First-principles data

Compound, Space group, System, Functional, Remark, Result, experimental value
CsCuZrSe3, Cmcm, "Sb substituting for Se (6-fold site), 1 in 18", SCAN+rVV10, -, computed widest gap near the Fermi level 0.355 eV; computed gap between filled and empty levels 0.000 eV, -
trigonal ordered Hg0.25Zn0.75S0.25Te0.75, P3m1, "neutral Hg-on-Zn antisite (next to 3 S and 1 Te), 32 atoms per supercell", HSE, -, computed widest gap near the Fermi level 0.310 eV; computed gap between filled and empty levels 0.310 eV, -
orthorhombic RaPdO2, Cmcm, "neutral missing Pd atom, 32 atoms per supercell", HSE, "doubtful: the moment doesn't fit the electron count, so bands are partly filled on this k-mesh", computed widest gap near the Fermi level 1.517 eV; computed gap between filled and empty levels 0.000 eV; net spin moment of the cell 1 μB; largest spin moment on one atom 0.276 μB, -
tetragonal ordered Rb0.5K0.5MgBi, P4mm, "neutral K-on-Rb antisite, 24 atoms per supercell", HSE, -, computed widest gap near the Fermi level 0.905 eV; computed gap between filled and empty levels 0.905 eV, -
orthorhombic In2AlP3, C222, "neutral Al-on-In antisite (site 2 of 3), 48 atoms per supercell", HSE, -, computed widest gap near the Fermi level 2.235 eV; computed gap between filled and empty levels 2.235 eV, -
Na2Ga2GeSe6, Fdd2, "neutral Se-on-Ge antisite, 44-atom cell", DD-RSH-CAM, -, computed widest gap near the Fermi level 2.636 eV; computed gap between filled and empty levels 2.636 eV, -
orthorhombic Sc2S2Se, Immm, -, HSE, -, computed widest gap near the Fermi level 2.142 eV; computed gap between filled and empty levels 2.142 eV, -
chalcopyrite MgSiP2, -, "Ti-on-Si substitution, substitution level 1/8", GGA-PBEsol, -, computed widest gap near the Fermi level 1.147 eV; computed gap between filled and empty levels 1.147 eV, "undoped MgSiP2 (chalcopyrite, I-42d): band gap 2.34 eV (UV-vis-NIR transmittance)"